## trigonal Ga2AlPAs2 (P3m1)
PET-OMat-S (machine-learned potential) results
remark: without LO-TO splitting
ω_max(Γ): 396 cm⁻¹

## tetragonal Cs2HgSiSe4 (I-42m)
r²SCAN results
remark: without LO-TO splitting
ω_max(Γ): 397 cm⁻¹

## cubic Ba2ZnWO6 (Fm-3m), +3.6% biaxial strain parallel to (110)
BEEF-vdW results
remark: without LO-TO splitting
ω_max(Γ): 739 cm⁻¹
experiment: unstrained Ba2ZnWO6 (Fm-3m): highest zone-centre phonon = 822 cm⁻¹ (powder, Raman)

## bismuthinite (Bi2S3)
r2SCAN+D3(BJ) results
remark: without LO-TO splitting
ω_max(Γ): 307 cm⁻¹

## trigonal LaAl2Si2 (P-3m1), +3% biaxial strain parallel to (0001)
HSE results
remark: without LO-TO splitting
ω_max(Γ): 349 cm⁻¹

## tetragonal Fe5SiAs (P4/mmm)
GGA-PBEsol results
remark: without LO-TO splitting
ω_max(Γ): 339 cm⁻¹

## trigonal KLaPbF6 (P3)
GGA-PBEsol results
remark: without LO-TO splitting
ω_max(Γ): 392 cm⁻¹

## tetragonal AgZn2AlTe4 (I-42m)
PET-OMat-S (machine-learned potential) results
remark: without LO-TO splitting
ω_max(Γ): 300 cm⁻¹

## orthorhombic La2Al2O2Se3S (Pmc2_1), cell parameters taken from La2Ga2O2Se3S
SevenNet-0 (machine-learned potential) results
remark: without LO-TO splitting
ω_max(Γ): 698 cm⁻¹

## Sr2AsCl (R-3m), +1% biaxial strain in the (0001) plane
DFT-LDA results
remark: without LO-TO splitting
ω_max(Γ): 165 cm⁻¹

## quartz (SiO2) (P3_221)
GGA-PBEsol results
remark: without LO-TO splitting
ω_max(Γ): 1140 cm⁻¹
experiment: highest zone-centre phonon = 1157 cm⁻¹ (1.5 K, infrared reflectivity fit)

## Mg2C3 (C2/m), +3% biaxial strain in the (100) plane
HSE results
remark: without LO-TO splitting
ω_max(Γ): 1735 cm⁻¹

## B2 TiCo (Pm-3m)
GGA-PBEsol results
remark: without LO-TO splitting
ω_max(Γ): 235 cm⁻¹

## monoclinic Ga3AlN3As (Pm), -1.2% biaxial strain parallel to (001)
SevenNet-0 (machine-learned potential) results
remark: doubtful: it relaxed to a cell whose proportions differ from the given one's by over 8%; without LO-TO splitting
ω_max(Γ): 555 cm⁻¹

## cubic perovskite CaSnO3 (Pm-3m)
DFT-LDA results
remark: without LO-TO splitting
ω_max(Γ): 776 cm⁻¹

## orthorhombic Al2NP (Pmn2_1), +1% biaxial strain parallel to (001)
r²SCAN results
remark: without LO-TO splitting
ω_max(Γ): 626 cm⁻¹

## trigonal RbCdInF6 (P312)
SevenNet-l3i5 (machine-learned potential) results
remark: without LO-TO splitting
ω_max(Γ): 434 cm⁻¹

## tetragonal AgNi7 (P4/mmm), cell parameters taken from AgCu7
r²SCAN results
remark: without LO-TO splitting
ω_max(Γ): 255 cm⁻¹

## trigonal NiSe2 (P-3m1), +2.4% biaxial strain parallel to (0001)
rVV10 results
remark: without LO-TO splitting
ω_max(Γ): 234 cm⁻¹

## C54 TiGe2 (Fddd)
HSE results
remark: without LO-TO splitting
ω_max(Γ): 323 cm⁻¹

## BiS2 (P-1), on the lattice of BiSe2
rVV10 results
remark: without LO-TO splitting
ω_max(Γ): 428 cm⁻¹

## trigonal VReS3Se (P3m1), cell parameters taken from WReS3Se
rVV10 results
remark: doubtful: the cells may be in different spin or electronic states, so their differences needn't come from the stated change; without LO-TO splitting
ω_max(Γ): 411 cm⁻¹

## tetragonal MgAl3 (I4/mmm), cell parameters taken from VAl3
PET-OMat-S (machine-learned potential) results
remark: without LO-TO splitting
ω_max(Γ): 400 cm⁻¹

## tetragonal LiYS2 (I-42d)
PET-OMat-S (machine-learned potential) results
remark: without LO-TO splitting
ω_max(Γ): 314 cm⁻¹